W4Sb(N2)(N3)23 (P1) / HSE06+D3 / mean atomic volume: 14.8 Å^3/atom
Ni4GaGe3 (P21/m) / r2SCAN meta-GGA / mean atomic volume: 13.2 Å^3/atom
TlBa2AlS4 (Pnma) / r2SCAN+rVV10 / mean atomic volume: 27.4 Å^3/atom
NaBC7 (Pm) / r2SCAN meta-GGA / mean atomic volume: 11.2 Å^3/atom
Li2In (P6/mmm) / r2SCAN meta-GGA / mean atomic volume: 18.4 Å^3/atom
Mg2Al2O5 (Pmma) / HSE06 hybrid DFT / mean atomic volume: 9.3 Å^3/atom
Ba3Y2F12 (P4/mbm) / r2SCAN meta-GGA / mean atomic volume: 15.7 Å^3/atom
H3P7O9 (P1) / r2SCAN meta-GGA / mean atomic volume: 19.6 Å^3/atom
CaO / HSEsol / mean atomic volume: 13.4 Å^3/atom; vs lab value: volume 13.91 Å³/atom (diffraction)
Ba3La4O9 (R3) / HSE06 hybrid DFT / mean atomic volume: 19.6 Å^3/atom
CaGa2O4 (Fd-3m) / r2SCAN meta-GGA / mean atomic volume: 11.7 Å^3/atom; vs lab value: CaGa2O4 (P21/c): volume 13.29 Å³/atom (diffraction)
bixbyite In2O3 (Ia-3) / r2SCAN+rVV10 / mean atomic volume: 13.0 Å^3/atom; vs lab value: volume 12.94 Å³/atom (diffraction)
Pd4Sn4HTe4 (R3), non-spin-polarized / r2SCAN meta-GGA / mean atomic volume: 22.2 Å^3/atom
MgAl2P2S (Pmn21) / HSEsol / mean atomic volume: 20.9 Å^3/atom
Tl6W2TeO18 (P21) / r2SCAN+rVV10 / mean atomic volume: 13.2 Å^3/atom
Mo4GaB4 (Immm) / r2SCAN meta-GGA / mean atomic volume: 10.7 Å^3/atom
Pb3VO4(PO4) (R3), non-spin-polarized / r2SCAN+rVV10 / mean atomic volume: 14.2 Å^3/atom
La3Mg3Ni2Zn (P-62m) / DFT (PBEsol) / mean atomic volume: 22.2 Å^3/atom
K2Ca3Rh9P7 (P-6) / r2SCAN+rVV10 / mean atomic volume: 17.9 Å^3/atom
BaAg2GeS4 (I-42m) / r2SCAN+rVV10 / mean atomic volume: 23.2 Å^3/atom; vs lab value: volume 23.36 Å³/atom (diffraction)
Ga4AsPS3 (Pca21) / r2SCAN+rVV10 / mean atomic volume: 21.8 Å^3/atom
HfNb3Mn4Fe2Si2 (Cm) / r2SCAN meta-GGA / mean atomic volume: 13.8 Å^3/atom
CoNi2Pt2 (R-3m) / r2SCAN meta-GGA / mean atomic volume: 12.8 Å^3/atom
distorted perovskite CaHfS3 / r2SCAN+rVV10 / mean atomic volume: 21.6 Å^3/atom